{"compound": "CdSiCS", "space_group": "P3m1", "system": "-1% uniaxial strain along [0001]", "method": "PBEsol", "a-axis length [Å]": 3.340, "unit-cell edge length c [Å]": 6.344, "ρ [g/cm³]": 5.000, "average nearest-neighbour interatomic distance [Å]": 2.076, "shortest C–X distance (X in the first shell) [Å]": 1.980, "maximum distance from C to its first-shell neighbors [Å]": 2.183}
{"compound": "2H-AuAlO2", "system": "(0001) biaxial strain, ε = -1%", "method": "PBEsol", "effective mass of electrons [m_e]": 0.52}
{"compound": "hexagonal Ga4 La1 Ti1", "space_group": "P6/mmm", "method": "PET-OMat-S (machine-learned potential)", "formation energy [eV/atom]": -0.45}
{"compound": "Sn2ZnO3", "space_group": "C2/m", "system": "+1% biaxial strain in the (001) plane", "method": "PBEsol", "strain energy [meV per atom]": 1.448, "average of the two in-plane principal stresses (tension taken as positive) [GPa]": 1.641}
{"compound": "PdCu2In3", "space_group": "R3m", "system": "at 4 GPa", "method": "PBE", "volume [A^3/atom]": 19.0}
{"compound": "NiAs-type PtSb", "space_group": "P6_3/mmc", "method": "PBE", "volume [A^3/atom]": 21.4, "experiment": "volume = 20.20 Å³/atom (diffraction)"}
{"compound": "BiGaN2", "space_group": "P3m1", "method": "r2SCAN+rVV10", "volume [A^3/atom]": 15.8}
{"compound": "fcc Lu", "method": "PBE", "K0 [GPa]": 44, "experiment": "Lu (P63/mmc): bulk modulus = 47.6 GPa (CRC handbook value)"}
{"compound": "CuSn", "space_group": "P6/mmm", "system": "+2.4% biaxial strain in the (0001) plane, other dimensions held", "method": "r2SCAN+rVV10", "average DOS within approximately ±0.2 eV of the Fermi level [states/eV per atom]": 0.397, "strain energy [meV per atom]": 12.19, "average of the two in-plane principal stresses (tension taken as positive) [GPa]": 4.124}
{"compound": "alpha-WP2", "system": "ε_[001] = +1.2%, uniaxial", "method": "r2SCAN", "volume [A^3/atom]": 14.8, "experiment": "unstrained WP2 (C2/m): volume = 14.60 Å³/atom (diffraction)"}
{"compound": "hexagonal In1 Mn6 Sb1", "space_group": "P-6m2", "system": "nonmagnetic calculation", "method": "PW91", "calculated bandgap [eV]": 0.00}
{"compound": "HfO2", "space_group": "Pca21", "system": "+3% uniaxial strain along [100]", "method": "PBE", "a-axis length [Å]": 5.426, "cell length b [Å]": 5.014, "unit-cell edge length c [Å]": 5.066, "ρ [g/cm³]": 10.14, "average nearest-neighbour interatomic distance [Å]": 2.059, "shortest Hf–X distance (X in the first shell) [Å]": 2.035, "experiment": "unstrained HfO2 (tetragonal, P42/nmc): density = 10 g/cm³"}
{"compound": "rhombohedral ordered In0.5Ga0.25Al0.25P", "space_group": "R3m", "method": "r2SCANh", "calculated bandgap [eV]": 1.77, "experiment": "In0.5Ga0.25Al0.25P (alloy, F-43m): band gap = 2.25 eV (disordered alloy, at direct-indirect crossover composition)"}
{"compound": "monoclinic F3 P3 Pt1 Ta2", "space_group": "Cm", "method": "PET-MAD-S 1.6 (machine-learned potential)", "remark": "doubtful: it includes the strain energy of another functional's geometry", "formation energy [eV/atom]": -1.29}
{"compound": "rhombohedral Ga1 S1", "space_group": "R3m", "method": "PET-MAD-S 1.6+D3(BJ) (machine-learned potential)", "lowest optical-branch frequency at the BZ center (negative for an imaginary mode) [cm-1]": 73.94}
{"compound": "orthorhombic ordered Hf0.5Zr0.5N", "space_group": "Pmmn", "method": "r2SCAN", "volume [A^3/atom]": 11.8}
{"compound": "trigonal ordered Ga0.5Al0.5N", "space_group": "P3m1", "system": "(0001) biaxial strain, ε = +1%", "method": "PBE", "a-axis length [Å]": 3.205, "unit-cell edge length c [Å]": 10.23, "ρ [g/cm³]": 4.554, "average nearest-neighbour interatomic distance [Å]": 1.932, "shortest Al–X distance (X in the first shell) [Å]": 1.911, "maximum distance from Al to its first-shell neighbors [Å]": 1.937}
{"compound": "hexagonal Ge1 Pd1 Ta1", "space_group": "P-62m", "method": "PBEsol", "average DOS within approximately ±0.2 eV of the Fermi level [states/eV per atom]": 0.818}
{"compound": "tetragonal Ag1 Ti1", "space_group": "P4/nmm", "method": "PBE", "average DOS within approximately ±0.2 eV of the Fermi level [states/eV per atom]": 0.561, "mean Fermi velocity ⟨vF⟩ [10⁵ m/s]": 4.143}
{"compound": "orthorhombic Hf2 O8 Si1 Zr1", "space_group": "Amm2", "system": "keeping the Hf2ZrTiO8 lattice", "method": "PBE", "average nearest-neighbour interatomic distance [Å]": 1.955, "average of the 4 shortest interatomic distances from the Si site [Å]": 1.854}
{"compound": "rhombohedral Cr3 S6 Ti1", "space_group": "R3", "method": "PBEsol", "remark": "doubtful", "largest single-site spin moment (m_max) [Bohr magnetons]": 2.127}
{"compound": "trigonal ordered W0.5Mo0.5Se2", "space_group": "P-3m1", "method": "PBE", "effective mass of electrons [m_e]": 0.58}
{"compound": "trigonal ordered Cd0.25Hg0.25Zn0.5S", "space_group": "P3m1", "method": "r2SCAN", "elastic-constant Debye temperature TD [K]": 245.6}
{"compound": "monoclinic C6 Si2 Ta7 W1", "space_group": "Cm", "system": "ε_[001] = +1.6%, uniaxial", "method": "PBEsol", "average DOS within approximately ±0.4 eV of the Fermi level [states/eV per atom]": 0.394}
{"compound": "orthorhombic Co1 Fe2 Mn1", "space_group": "Cmcm", "method": "LDA", "remark": "doubtful: it includes the strain energy of another functional's geometry", "formation energy [eV/atom]": -0.13}
{"compound": "hexagonal Se8 W3 Zr1", "space_group": "P-6m2", "method": "GFN1-xTB (tight binding)", "volume [A^3/atom]": 20.1}
{"compound": "cubic PbTiO3", "space_group": "Pm-3m", "system": "at 16 GPa", "method": "PBEsol", "volume [A^3/atom]": 11.2, "experiment": "PbTiO3 (P4mm) at ambient pressure: volume = 12.67 Å³/atom (158 K, diffraction)"}
{"compound": "hexagonal Cr1 Mo1 N2", "space_group": "P6_3/mmc", "system": "(0001) biaxial strain, ε = +3.6%", "method": "optB88-vdW", "calculated bandgap [eV]": 0.00}
{"compound": "monoclinic ordered Ta0.25Nb0.75VO5", "space_group": "Pm", "method": "PBE+U", "calculated band gap on the k-point mesh, which may exceed the true gap (0 if below 0.1 eV) [eV]": 1.98}
{"compound": "YSc2AlN4", "space_group": "Cmme", "method": "r2SCAN", "volume [A^3/atom]": 11.7}
{"compound": "monoclinic Ge4 Ni3 Pt1", "space_group": "Pm", "system": "(100) biaxial strain, ε = +1%", "method": "PBE", "maximum distance from Pt to its first-shell neighbors [Å]": 2.960, "lattice strain perpendicular to the (100) planes [%]": -1.018}
{"compound": "fcc Pd", "system": "under 2.5 GPa pressure", "method": "PBEsol", "volume [A^3/atom]": 14.4, "experiment": "Pd (Fm-3m) at ambient pressure: volume = 14.75 Å³/atom (diffraction)"}